DFT results

Compound & Symmetry & System & Functional & Result & lab value \\
\hline
In4Se3 & Pnnm & - & HSEsol & computed energy gap 0.6 eV & band gap 0.65 eV \\
tetragonal thallium monoselenide & I4/mcm & - & r2SCAN+rVV10 & cohesion energy 2.90 eV per atom & - \\
Heusler Ni2HfAl & Fm-3m & on the r2SCAN structure & RPA & ΔHf -0.6 eV per atom & formation enthalpy -232.8 kJ/mol (high-temperature direct synthesis calorimetry) \\
Ni3B & Pnma & on the r2SCAN structure & RPA & cohesion energy 4.76 eV per atom & - \\
rutile titanium(IV) oxide & P42/mnm & - & BEEF-vdW & modulus of elasticity in shear (isotropic) 109 GPa; E_iso 276 GPa; ν (polycrystalline) 0.270; single-crystal elastic constant C11 251 GPa; single-crystal elastic constant C12 160 GPa; single-crystal elastic constant C13 142 GPa & shear modulus 112.4 GPa (rutile, ultrasonic), Young's modulus 282 GPa (rutile, polycrystal, 298 K), Poisson's ratio 0.278 (rutile), C11 271.4 GPa (rutile, single crystal, 298 K, adiabatic), C12 176 GPa (rutile, single crystal, 293 K), C13 148 GPa (rutile) \\
NaI & Fm-3m & - & MACE-MPA-0 (a learned potential that was trained on PBE), at its own relaxed structure and not DFT's & ΔHf -1.3 eV per atom & formation enthalpy -288 kJ/mol, or -1.49 eV/atom (298 K) \\
YCl3 & C2/m & - & r2SCAN+D4 & unit cell dimension a 6.889 Å; b 11.888 Å; lattice constant c 6.425 Å; crystallographic angle β 110.66 ° & a = 6.92, b = 11.94, c = 6.44 Å (diffraction, on the paper's own axes) \\
tantalum(IV) chloride (TaCl4) & C2/m & - & vdW-DF2 & mean atomic volume 26 Å³ per atom & volume 24.57 Å³/atom (diffraction) \\